DFT results

Compound	Space group	Method	Remark	Result	expt.
yttrium niobium nitride (YNbN₂)	P6₃/mmc	Boltzmann equation in r²SCAN	without scattering by electrons	ratio of the lattice thermal conductivity in r2SCAN at 300 K in the best direction to that in the worst 1.64; lattice thermal conductivity in r2SCAN at 300 K in the worst direction 58.78 W/(m K); mean lattice thermal conductivity at 300 K by the Boltzmann equation in r2SCAN 83.78 W/(m K)	-
barium europium niobium oxide (Ba₂EuNbO₆)	C2/m	Boltzmann equation in r²SCAN	without scattering by spins	ratio of the lattice thermal conductivity in r2SCAN at 300 K in the best direction to that in the worst 1.06; lattice thermal conductivity in r2SCAN at 300 K in the worst direction 1.36 W/(m K); mean lattice thermal conductivity at 300 K by the Boltzmann equation in r2SCAN 1.40 W/(m K)	-
praseodymium molybdenum nitride (PrMoN₂)	Pnma	Boltzmann equation in r²SCAN	without scattering by electrons; metallic, and in good metals electrons carry most of the heat; the lattice part leaves out scattering by electrons, so may be too high	ratio of the lattice thermal conductivity in r2SCAN at 300 K in the best direction to that in the worst 3.34; lattice thermal conductivity in r2SCAN at 300 K in the worst direction 5.34 W/(m K); mean lattice thermal conductivity at 300 K by the Boltzmann equation in r2SCAN 10.32 W/(m K)	-
Hg₂Ge₂AsP₃	C2	Boltzmann equation in r²SCAN	without scattering by electrons	ratio of the lattice thermal conductivity in r2SCAN at 300 K in the best direction to that in the worst 1.13; lattice thermal conductivity in r2SCAN at 300 K in the worst direction 1.77 W/(m K); mean lattice thermal conductivity at 300 K by the Boltzmann equation in r2SCAN 1.88 W/(m K)	-
calcium aluminum oxide (Ca₆Al₂O)	C2/m	Boltzmann equation in r²SCAN	without scattering by electrons or spins; metallic, and in good metals electrons carry most of the heat; the lattice part leaves out scattering by electrons, so may be too high	ratio of the lattice thermal conductivity in r2SCAN at 300 K in the best direction to that in the worst 1.38; lattice thermal conductivity in r2SCAN at 300 K in the worst direction 1.52 W/(m K); mean lattice thermal conductivity at 300 K by the Boltzmann equation in r2SCAN 1.73 W/(m K)	-
scandium chromite (ScCrO₃)	Pnma	Boltzmann equation in r²SCAN	without scattering by spins	ratio of the lattice thermal conductivity in r2SCAN at 300 K in the best direction to that in the worst 1.33; lattice thermal conductivity in r2SCAN at 300 K in the worst direction 5.38 W/(m K); mean lattice thermal conductivity at 300 K by the Boltzmann equation in r2SCAN 6.20 W/(m K)	-
gadolinium pyrosilicate (Gd₂Si₂O₇)	P2₁/c	Boltzmann equation in r²SCAN	without scattering by spins	ratio of the lattice thermal conductivity in r2SCAN at 300 K in the best direction to that in the worst 1.47; lattice thermal conductivity in r2SCAN at 300 K in the worst direction 2.30 W/(m K)	-
perovskite yttrium chromite	-	Boltzmann equation in r²SCAN	without scattering by spins	ratio of the lattice thermal conductivity in r2SCAN at 300 K in the best direction to that in the worst 1.02; lattice thermal conductivity in r2SCAN at 300 K in the worst direction 9.56 W/(m K); mean lattice thermal conductivity at 300 K by the Boltzmann equation in r2SCAN 9.63 W/(m K)	-
barium indium oxide (Ba₆In₂O)	P2₁/c	Boltzmann equation in r²SCAN	without scattering by electrons or spins; metallic, and in good metals electrons carry most of the heat; the lattice part leaves out scattering by electrons, so may be too high	ratio of the lattice thermal conductivity in r2SCAN at 300 K in the best direction to that in the worst 1.11; lattice thermal conductivity in r2SCAN at 300 K in the worst direction 0.33 W/(m K); mean lattice thermal conductivity at 300 K by the Boltzmann equation in r2SCAN 0.35 W/(m K)	-
La2SnSe	I41/amd	Boltzmann equation in r²SCAN	without scattering by electrons; metallic, and in good metals electrons carry most of the heat; the lattice part leaves out scattering by electrons, so may be too high	ratio of the lattice thermal conductivity in r2SCAN at 300 K in the best direction to that in the worst 1.29; lattice thermal conductivity in r2SCAN at 300 K in the worst direction 8.37 W/(m K); mean lattice thermal conductivity at 300 K by the Boltzmann equation in r2SCAN 9.98 W/(m K)	-
zirconium titanium indium nitride (ZrTiInN)	P3̄m1	Boltzmann equation in r²SCAN	without scattering by electrons; metallic, and in good metals electrons carry most of the heat; the lattice part leaves out scattering by electrons, so may be too high	ratio of the lattice thermal conductivity in r2SCAN at 300 K in the best direction to that in the worst 2.74; lattice thermal conductivity in r2SCAN at 300 K in the worst direction 6.45 W/(m K); mean lattice thermal conductivity at 300 K by the Boltzmann equation in r2SCAN 13.93 W/(m K)	-
Sc₄Te₅Se	C2/m	Boltzmann equation in r²SCAN	without scattering by electrons	ratio of the lattice thermal conductivity in r2SCAN at 300 K in the best direction to that in the worst 2.45; lattice thermal conductivity in r2SCAN at 300 K in the worst direction 1.39 W/(m K); mean lattice thermal conductivity at 300 K by the Boltzmann equation in r2SCAN 2.27 W/(m K)	-
GdS2	P21/c	Boltzmann equation in r²SCAN	without scattering by spins	ratio of the lattice thermal conductivity in r2SCAN at 300 K in the best direction to that in the worst 1.17; lattice thermal conductivity in r2SCAN at 300 K in the worst direction 2.58 W/(m K); mean lattice thermal conductivity at 300 K by the Boltzmann equation in r2SCAN 2.84 W/(m K)	-
Cs4IrO4	C2/m	Boltzmann equation in r²SCAN	without scattering by spins	ratio of the lattice thermal conductivity in r2SCAN at 300 K in the best direction to that in the worst 1.88; lattice thermal conductivity in r2SCAN at 300 K in the worst direction 0.63 W/(m K); mean lattice thermal conductivity at 300 K by the Boltzmann equation in r2SCAN 0.96 W/(m K)	-
magnesium zinc selenide (MgZn₂Se₃)	Cc	Boltzmann equation in r²SCAN	-	ratio of the lattice thermal conductivity in r2SCAN at 300 K in the best direction to that in the worst 1.15; lattice thermal conductivity in r2SCAN at 300 K in the worst direction 10.68 W/(m K); mean width of the phonons, as a share of their frequency, in r2SCAN at 300 K 0.8 %; mean lattice thermal conductivity at 300 K by the Boltzmann equation in r2SCAN 11.44 W/(m K)	MgZn2Se3 (alloy, P63mc): thermal conductivity 2.287 W/(m K) (295 K, photopyroelectric calorimetry)
copper indium gallium sulfide (Cu₃In₂GaS₆)	C2	Boltzmann equation in r²SCAN	-	ratio of the lattice thermal conductivity in r2SCAN at 300 K in the best direction to that in the worst 1.07; lattice thermal conductivity in r2SCAN at 300 K in the worst direction 6.65 W/(m K); mean width of the phonons, as a share of their frequency, in r2SCAN at 300 K 2.5 %; mean lattice thermal conductivity at 300 K by the Boltzmann equation in r2SCAN 6.85 W/(m K)	-
yttrium copper telluride (Y₅CuTe₄)	I4/m	Boltzmann equation in r²SCAN	without scattering by electrons; metallic, and in good metals electrons carry most of the heat; the lattice part leaves out scattering by electrons, so may be too high	ratio of the lattice thermal conductivity in r2SCAN at 300 K in the best direction to that in the worst 1.75; lattice thermal conductivity in r2SCAN at 300 K in the worst direction 5.35 W/(m K); mean lattice thermal conductivity at 300 K by the Boltzmann equation in r2SCAN 6.68 W/(m K)	-
gadolinium cadmium aluminum sulfide (Gd₃CdAlS₇)	P6₃	Boltzmann equation in r²SCAN	without scattering by spins	ratio of the lattice thermal conductivity in r2SCAN at 300 K in the best direction to that in the worst 1.48; lattice thermal conductivity in r2SCAN at 300 K in the worst direction 1.25 W/(m K); mean lattice thermal conductivity at 300 K by the Boltzmann equation in r2SCAN 1.45 W/(m K)	-
cadmium iron oxide (CdFeO₄)	P2/c	Boltzmann equation in r²SCAN	without scattering by spins	ratio of the lattice thermal conductivity in r2SCAN at 300 K in the best direction to that in the worst 2.52; lattice thermal conductivity in r2SCAN at 300 K in the worst direction 1.92 W/(m K); mean lattice thermal conductivity at 300 K by the Boltzmann equation in r2SCAN 3.10 W/(m K)	-
silver vanadium oxide (AgV₂O₆)	P1̄	Boltzmann equation in r²SCAN	without scattering by spins	ratio of the lattice thermal conductivity in r2SCAN at 300 K in the best direction to that in the worst 2.13; lattice thermal conductivity in r2SCAN at 300 K in the worst direction 3.46 W/(m K); mean lattice thermal conductivity at 300 K by the Boltzmann equation in r2SCAN 5.56 W/(m K)	-
orthorhombic gadolinium scandate	-	Boltzmann equation in r²SCAN	without scattering by spins	ratio of the lattice thermal conductivity in r2SCAN at 300 K in the best direction to that in the worst 1.17; lattice thermal conductivity in r2SCAN at 300 K in the worst direction 3.78 W/(m K); mean lattice thermal conductivity at 300 K by the Boltzmann equation in r2SCAN 4.11 W/(m K)	thermal conductivity 3.5 W/(m K) (350 K, 3-omega)
CuSbS	Pnma	Boltzmann equation in r²SCAN	without scattering by electrons	ratio of the lattice thermal conductivity in r2SCAN at 300 K in the best direction to that in the worst 1.86; lattice thermal conductivity in r2SCAN at 300 K in the worst direction 3.29 W/(m K); mean lattice thermal conductivity at 300 K by the Boltzmann equation in r2SCAN 4.33 W/(m K)	-
copper indium gallium selenide (Cu₃In₂GaSe₆)	C2	Boltzmann equation in r²SCAN	-	ratio of the lattice thermal conductivity in r2SCAN at 300 K in the best direction to that in the worst 1.07; lattice thermal conductivity in r2SCAN at 300 K in the worst direction 5.38 W/(m K); mean width of the phonons, as a share of their frequency, in r2SCAN at 300 K 2.8 %; mean lattice thermal conductivity at 300 K by the Boltzmann equation in r2SCAN 5.62 W/(m K)	-
calcium silver arsenide (CaAgAs)	P6̄2m	Boltzmann equation in r²SCAN	without scattering by electrons	ratio of the lattice thermal conductivity in r2SCAN at 300 K in the best direction to that in the worst 1.54; lattice thermal conductivity in r2SCAN at 300 K in the worst direction 1.49 W/(m K); mean lattice thermal conductivity at 300 K by the Boltzmann equation in r2SCAN 1.76 W/(m K)	-
zirconium gold oxide (Zr₃AuO)	Cmcm	Boltzmann equation in r²SCAN	without scattering by electrons; metallic, and in good metals electrons carry most of the heat; the lattice part leaves out scattering by electrons, so may be too high	ratio of the lattice thermal conductivity in r2SCAN at 300 K in the best direction to that in the worst 1.49; lattice thermal conductivity in r2SCAN at 300 K in the worst direction 3.55 W/(m K); mean lattice thermal conductivity at 300 K by the Boltzmann equation in r2SCAN 4.32 W/(m K)	-